| Crystal | Symmetry | Case | Theory | Remark | Result | lab value |
|---|---|---|---|---|---|---|
| MgCdSeTe | Cc | (010) surface, 8.8 Å film | PBEsol | - | ionization potential 5.82 eV | - |
| ordered Mg<sub>0.25</sub>Zn<sub>0.75</sub>Rh | R-3m | - | PET-MAD-S 1.6 (machine-learned potential) | - | C<sub>44</sub> 64.22 GPa; ν<sub>H</sub> 0.300; polycrystalline longitudinal sound velocity 5.164 km/s; transverse elastic wave velocity in the polycrystal 2.760 km/s; Debye characteristic temperature from elastic data 384.7 K | - |
| NbMnNiAl | F-43m | - | r²SCAN-L | - | density of states within about 0.4 eV of the Fermi energy 0.786 states/eV per atom | - |
| Cd<sub>2</sub>SnO<sub>4</sub> | C2/m | (010)-oriented surface, slab thickness = 8.2 Å | r²SCAN+rVV10 | - | surface energy γ 1.34 J/m2 | - |
| Au7AgIn2Sb2 | C2/m | Ge substituting for Sb, 1 in 4 | PBEsol | - | density of states within about 0.4 eV of the Fermi energy 0.386 states/eV per atom | - |
| Ti<sub>3</sub>GeO<sub>8</sub> | P2 | neutral O<sub>i</sub>, 24-atom simulation cell | rMS-RPBEl | - | calculated largest gap near E<sub>F</sub> 2.607 eV; calculated energy separation between the highest filled and lowest empty states 2.607 eV | - |
| In2AlAs3 | C2 | (100) surface, 18.9 Å film | BLYP | - | E<sub>vac</sub> − E<sub>CBM</sub> 3.87 eV | - |
| Ti<sub>2</sub>Fe<sub>3</sub>Ge<sub>2</sub> | R3m | neutral V<sub>Ge</sub> (11-fold site), 28-atom simulation cell | r2SCAN | doubtful | density of states within about 0.4 eV of the Fermi energy 0.683 states/eV per atom; spin polarisation of the electronic states near the Fermi level -26.30 %; cell spin magnetic moment 8.379 Bohr magnetons; largest single-site spin moment (m<sub>max</sub>) 2.324 Bohr magnetons | - |
| Ag<sub>3</sub>AsS<sub>4</sub> | Pmn2<sub>1</sub> | Br<sub>S</sub> (site 1 of 3), site fraction 1/16 | r2SCAN | - | cell spin magnetic moment 1 Bohr magnetons; largest single-site spin moment (m<sub>max</sub>) 0.159 Bohr magnetons | - |
| V<sub>3</sub>B<sub>4</sub> | C2/m | - | SevenNet-0 (machine-learned potential) | - | mean atomic volume 8.5 Å³/atom | V3B4 (Immm): volume = 8.62 Å³/atom (295 K, diffraction) |
| KCd<sub>2</sub>F<sub>5</sub> | Immm | neutral V<sub>F</sub> (3-fold site), 32-atom simulation cell | HSE06 | - | calculated largest gap near E<sub>F</sub> 4.599 eV; calculated energy separation between the highest filled and lowest empty states 0.000 eV | - |
| ordered In<sub>0.6</sub>Ga<sub>0.4</sub>Te | I4/mmm | - | PBEsol | - | minimum optical phonon frequency ω<sub>min</sub> at the Γ point (imaginary modes negative) 26.47 cm-1 | - |
| Y<sub>2</sub>HfPt<sub>3</sub>Si<sub>4</sub> | P-4m2 | - | PBEsol | doubtful: it relaxed to a cell whose proportions differ from the given one's by over 8% | density of states within about 0.4 eV of the Fermi energy 0.348 states/eV per atom | - |
| B2 YZn | Pm-3m | Al<sub>Zn</sub>, site fraction 1/16 | SevenNet-l3i5 (machine-learned potential) | - | energy of substitution -0.13 eV | - |
| V<sub>2</sub>Ga<sub>3</sub> | P-1 | - | LDA | - | density of states within about 0.4 eV of the Fermi energy 0.541 states/eV per atom | - |
| In<sub>3</sub>Al<sub>2</sub>N<sub>2</sub>P<sub>3</sub> | R3m | - | PET-OMat-S (machine-learned potential) | - | ΔH<sub>f</sub> -0.25 eV/atom | - |
| Sc<sub>4</sub>ZrPd<sub>5</sub> | P4/mmm | (110)-oriented surface, slab thickness = 6.8 Å | r2SCAN | - | density of states within about 0.2 eV of the Fermi energy 0.694 states/eV per atom | - |
| Nb2Cr3Fe | R-3m | Mo substituting for Nb, 1 in 8 | r2SCAN | - | density of states within about 0.4 eV of the Fermi energy 0.804 states/eV per atom; spin polarisation of the electronic states near the Fermi level 15.25 %; cell spin magnetic moment 14.04 Bohr magnetons; largest single-site spin moment (m<sub>max</sub>) 2.521 Bohr magnetons | - |
| CsRu<sub>2</sub>As<sub>2</sub> | I4/mmm | (101)-oriented surface, slab thickness = 15.5 Å | MGGAC | - | calculated bandgap energy 0.00 eV | - |
| NbNi2 | I4/mmm | (001) surface, 3.9 Å film | r²SCAN+rVV10 | doubtful: it includes the strain energy of another functional's geometry | surface energy γ 2.86 J/m2 | - |
| Y<sub>2</sub>ScAs<sub>2</sub> | P4/mbm | - | AM05 | - | density of states within about 0.4 eV of the Fermi energy 0.760 states/eV per atom | - |
| LiVSi<sub>2</sub>O<sub>6</sub> pyroxene | - | - | r²SCAN+D3(BJ) | - | largest single-site spin moment (m<sub>max</sub>) 1.615 Bohr magnetons | - |
| Pt<sub>5</sub>In | - | (010) film, ~12 Å thick, outermost Pt replaced by Ni | PBEsol | - | net magnetization 0.24 Bohr magnetons per atom | - |
| NiFe<sub>2</sub>Se<sub>4</sub> | - | (001) film, ~10 Å thick, outermost Se replaced by Te | PBEsol | - | E<sub>vac</sub> − E<sub>F</sub> 4.60 eV | - |